How well do first-principles methods describe CdC7H2O6·3H2O (P1)?

### Volume
| source | value | notes |
|---|---|---|
| r²SCAN | 9.58 Å³/atom | calculated |
| measured | 9.51 Å³/atom | 120 K, diffraction |